Computed values

formula; space group; theory; volume [Å³/atom]; experiment
Sc3ZrC3N; Pm-3m; r2SCAN meta-GGA; 12.5; -
ScTi₆Sn₄; #166; r2SCAN meta-GGA; 19.8; -
AlSeBr; R3m; r²SCAN+rVV10; 27.2; -
Sn3Ge5Si2O20; P2; r2SCAN meta-GGA; 9.8; -
tetragonal rutile VO₂; -; SCAN; 9.7; volume 9.77 Å³/atom (diffraction)
LiCa₄GaAs₄; #4; r2SCAN meta-GGA; 24.1; -
Na₅Cu₃Ti₄O₁₂; #12; r²SCAN+U; 11.4; -
Pt₅Zn₄Ga; #47; r2SCAN meta-GGA; 14.3; -